With HSE06 hybrid DFT, we obtain for Cu4 Ga1 Sc1 [#216] (remark: without LO-TO splitting) a maximum zone-center phonon frequency (no LO-TO splitting) of 328 cm-1.
With DFT (PBEsol), we obtain for Ga2 La3 [#139] (remark: without LO-TO splitting) a maximum zone-center phonon frequency (no LO-TO splitting) of 132 cm-1.
Calculations on C3 Ga4 [#166] (under biaxial strain of -1.6% in the (0001) plane) with r2SCAN meta-GGA (remark: without LO-TO splitting) yield a maximum zone-center phonon frequency (no LO-TO splitting) of 687 cm-1.
With r2SCAN meta-GGA, we obtain for baddeleyite-type TaNO (under biaxial strain of -2% in the (001) plane) (remark: without LO-TO splitting) a maximum zone-center phonon frequency (no LO-TO splitting) of 883 cm-1. In the lab, unstrained TaNO (P21/c) shows a highest zone-centre phonon of 835 cm⁻¹ (powder, Raman at ambient conditions).
Calculations on Nb1 Zn3 Zr4 [#123] with DFT (PBEsol) (remark: without LO-TO splitting) yield a maximum zone-center phonon frequency (no LO-TO splitting) of 206 cm-1.
With r2SCAN meta-GGA, we obtain for Al2 Bi1 La1 O6 [#146] (under biaxial strain of +2% in the (0001) plane) (remark: without LO-TO splitting) a maximum zone-center phonon frequency (no LO-TO splitting) of 716 cm-1.
With vdW-DF3-opt1, we obtain for alpha-N [#205] (under 3 GPa) (remark: without LO-TO splitting) a maximum zone-center phonon frequency (no LO-TO splitting) of 2384 cm-1. Experimentally, N2 (Pa-3) at ambient pressure has a highest zone-centre phonon of 2328 cm⁻¹ (Raman).
Calculations on Br3 Cl1 V1 [#31] (under 1 GPa) with rVV10 (remark: without LO-TO splitting) yield a maximum zone-center phonon frequency (no LO-TO splitting) of 448 cm-1.
Calculations on VFeCoSi [F-43m] (on the lattice of VFeCoGa) with DFT (PBEsol) (remark: without LO-TO splitting) yield a maximum zone-center phonon frequency (no LO-TO splitting) of 317 cm-1.
Calculations on VPt [P4/mmm] (+4.5% biaxial strain in the (100) plane, other dimensions held) with HSE06 hybrid DFT (remark: without LO-TO splitting) yield a maximum zone-center phonon frequency (no LO-TO splitting) of 175 cm-1.
With r2SCAN meta-GGA, we obtain for Be2 Li3 Na1 S4 [#8] (remark: without LO-TO splitting) a maximum zone-center phonon frequency (no LO-TO splitting) of 597 cm-1.
Calculations on As2 S1 Te2 [#166] with r2SCAN+D3(BJ) (remark: without LO-TO splitting) yield a maximum zone-center phonon frequency (no LO-TO splitting) of 237 cm-1.
With HSE06 hybrid DFT, we obtain for NbFe2In [Fm-3m] (+2% biaxial strain in the (110) plane, other dimensions held) (remark: without LO-TO splitting) a maximum zone-center phonon frequency (no LO-TO splitting) of 268 cm-1.
With DFT (PBEsol), we obtain for Al1 Sc1 Y1 Zn1 [#216] (remark: without LO-TO splitting) a maximum zone-center phonon frequency (no LO-TO splitting) of 266 cm-1.
Calculations on La1 Mg4 Si3 [#123] with DFT (PBEsol) (remark: without LO-TO splitting) yield a maximum zone-center phonon frequency (no LO-TO splitting) of 452 cm-1.
Calculations on Hg1 Na2 Se4 Si1 [#121] with MACE-MPA-0 (machine-learned potential) (remark: without LO-TO splitting) yield a maximum zone-center phonon frequency (no LO-TO splitting) of 398 cm-1.